DFT results

GaAlWO6 in P-421m, (100) surface, 4.6 Å film
functional: PBE0@PBE
valence band maximum below the vacuum level: 9.4 eV

FeNbSb half-Heusler, neutral Nb monovacancy, 24-atom supercell
functional: DFT (r2SCAN)
average outward breathing displacement of the defect's nearest neighbours: -0.020 Å
largest displacement of a host atom: 0.020 Å

FeSi-type MnSi(0 0 1), 6.8 Å thick layer
functional: DFT (LDA)
near-Fermi-level density of states (DOS, window half-width ≈ 0.2 eV): 0.643 states/eV per atom
spin polarization ratio near the Fermi energy: -16.86 %
maximum spin magnetic moment on a single atom: 3.141 μ_B

SSeW in P3m1, ultrathin sheet, 2L
functional: HSE06@PBE
calculated electronic band gap: 1.5 eV
lab value: SSeW (P3m1): optical gap = 1.9 eV (film, 1 layer, 0 K, photoluminescence)